Simulation summary

crystal & symmetry & case & theory & result & measured \\
\hline
Sc2InGaN4 & Pm & on the lattice of Sc2InAlN4 & PBE0 & frequency of the lowest Γ-point optical mode (negative values denote imaginary frequencies) 108.2 1/cm & - \\
cubic ZrSiO4 & F-43m, cubic & - & mBEEF & heat of formation -3.35 eV/atom & ZrSiO4 (phase not stated): formation enthalpy = -484 kcal/mol (298 K) \\
cubic Sn2Ir & Fm-3m, cubic & - & r2SCAN meta-GGA & atomic volume 21.5 Å3/atom & volume = 21.22 Å³/atom (diffraction) \\
hexagonal Sc2GeTe & P63/mmc, hexagonal & - & HISS & calculated band-gap energy 0.00 eV & - \\
BaLaCuSe3 & Cmcm & on the lattice of BaYCuSe3 & optB88-vdW & calculated minimum vertical band gap 1.458 eV & - \\
Mg2CoZn3 & R-3m & - & HSE06 hybrid DFT & elastic stiffness c33 187.4 GPa; elastic stiffness c44 58.10 GPa; VRH Poisson's ratio 0.245; polycrystalline longitudinal sound velocity 5.368 km/s; shear sound speed (polycrystalline) 3.119 km/s; θD from the mean sound velocity 416.0 K & - \\
SnSiO4 & Pnc2 & - & DFT-LDA & harmonic mean of the directional hole effective masses 1.792 m_e & - \\
rhombohedral Mg3HgS2Te2 & R3m, rhombohedral & - & r2SCAN meta-GGA & electron effective mass m* 0.15 m_e & - \\